1. In2Ga2As3Sb (space group Cm, No. 8): PBEsol (remark: doubtful) isotropic shear modulus μ (Hill approximation) 30.10 GPa, VRH Young's modulus 77.00 GPa, Poisson's ratio (Hill) 0.279, theoretical Vickers hardness (Hv, empirical model) 4.545 GPa, polycrystalline longitudinal sound velocity 4.211 km s⁻¹, transverse acoustic velocity vT in polycrystalline form 2.331 km s⁻¹
2. Ga4Al3InSb8 (space group R3m, No. 160): SevenNet-l3i5 (machine-learned potential) isotropic shear modulus μ (Hill approximation) 16.88 GPa, VRH Young's modulus 43.53 GPa, C11 58.53 GPa, C12 22.75 GPa, C13 20.96 GPa, C33 63.99 GPa
3. Ga6N5P (space group Cm): PET-OMat-S (machine-learned potential) isotropic shear modulus μ (Hill approximation) 80.82 GPa, VRH Young's modulus 202.6 GPa, Poisson's ratio (Hill) 0.254, theoretical Vickers hardness (Hv, empirical model) 12.20 GPa
4. Ag3Zn7 (space group P3m1, No. 156): PET-MAD-S 1.6 (machine-learned potential) isotropic shear modulus μ (Hill approximation) 39.21 GPa, VRH Young's modulus 102.2 GPa, C11 129.3 GPa, C12 65.33 GPa, C13 57.49 GPa, C33 162.7 GPa
5. Rb2CdHgF6 (space group Fm-3m, No. 225): SevenNet-0 (machine-learned potential) isotropic shear modulus μ (Hill approximation) 16.39 GPa, VRH Young's modulus 44.38 GPa, maximum phonon frequency at Γ (simulation cell) 446.3 cm^-1, Poisson's ratio (Hill) 0.354, polycrystalline longitudinal sound velocity 3.731 km s⁻¹, transverse acoustic velocity vT in polycrystalline form 1.775 km s⁻¹
6. GaAl4As4Sb (space group R3m): PBE isotropic shear modulus μ (Hill approximation) 36.78 GPa, VRH Young's modulus 91.89 GPa, C11 115.9 GPa, C12 35.80 GPa, C13 29.99 GPa
7. Y5InN6 (space group C2/m, No. 12): PET-OMAD-S+D3(BJ) (machine-learned potential) isotropic shear modulus μ (Hill approximation) 108.9 GPa, VRH Young's modulus 269.2 GPa, maximum phonon frequency at Γ (simulation cell) 585.9 cm^-1
8. Cd3SSeTe (space group Cm, No. 8): PET-MAD-S 1.6 (machine-learned potential) isotropic shear modulus μ (Hill approximation) 14.01 GPa, VRH Young's modulus 38.24 GPa
9. diamond cubic elemental silicon: Tersoff (force field) isotropic shear modulus μ (Hill approximation) 57.13 GPa, VRH Young's modulus 143.8 GPa, C11 169.3 GPa, C12 64.18 GPa, C44 60.39 GPa, Poisson's ratio (Hill) 0.259; vs measured: shear modulus 66.6 GPa (isotropic aggregate from single-crystal elastic data), Young's modulus 165 GPa, C11 165.8 GPa (cubic, 298 K), C12 65 GPa (298 K), C44 80.36 GPa, Poisson's ratio 0.22 (polycrystal, polysilicon)
10. BaCaSi4 (space group C2221, No. 20): PET-MAD-S 1.6 (machine-learned potential) isotropic shear modulus μ (Hill approximation) 27.65 GPa, VRH Young's modulus 71.38 GPa, Poisson's ratio (Hill) 0.291, polycrystalline longitudinal sound velocity 5.218 km s⁻¹, transverse acoustic velocity vT in polycrystalline form 2.835 km s⁻¹, θD^el 329.7 K
11. TiW2VO8 (space group Cm, No. 8): PET-OMat-S (machine-learned potential) isotropic shear modulus μ (Hill approximation) 47.36 GPa, VRH Young's modulus 129.3 GPa, maximum phonon frequency at Γ (simulation cell) 886.0 cm^-1
12. zircon-type hafnium orthosilicate: SevenNet-0 (machine-learned potential) isotropic shear modulus μ (Hill approximation) 98.83 GPa, VRH Young's modulus 256.6 GPa, C11 386.9 GPa, C12 74.15 GPa, C13 138.3 GPa, C33 451.3 GPa; vs measured: Young's modulus 297 GPa (powder, nanoindentation)
13. SnSiGeN4 (space group P21/m, No. 11): MACE-MPA-0+D3(BJ) (machine-learned potential) isotropic shear modulus μ (Hill approximation) 54.90 GPa, VRH Young's modulus 148.6 GPa, maximum phonon frequency at Γ (simulation cell) 858.4 cm^-1, Si2GeN4–Sn2GeN4 mixing energy (P21/m endmembers as reference) 20.81 meV atom⁻¹, Poisson's ratio (Hill) 0.353, theoretical Vickers hardness (Hv, empirical model) 8.290 GPa
14. Mg2Zn2SiGeS8 (space group C2/m, No. 12): PBEsol isotropic shear modulus μ (Hill approximation) 25.29 GPa, VRH Young's modulus 68.40 GPa, maximum phonon frequency at Γ (simulation cell) 418.8 cm^-1, MgZnGeS4–MgZnSiS4 mixing energy (Imma endmembers as reference) -0.064 meV atom⁻¹, Poisson's ratio (Hill) 0.352, polycrystalline longitudinal sound velocity 5.748 km s⁻¹
15. IrPd3 (space group P21/m): MACE-MPA-0 (machine-learned potential) isotropic shear modulus μ (Hill approximation) 76.65 GPa, VRH Young's modulus 203.7 GPa
16. Hf2TiSnO8 (space group P2, No. 3): MACE-MPA-0+D3(BJ) (machine-learned potential) isotropic shear modulus μ (Hill approximation) 46.25 GPa, VRH Young's modulus 127.2 GPa, maximum phonon frequency at Γ (simulation cell) 762.6 cm^-1, HfTiO4–HfSnO4 mixing energy (P2/c endmembers as reference) 14.21 meV atom⁻¹, Poisson's ratio (Hill) 0.375, polycrystalline longitudinal sound velocity 5.857 km s⁻¹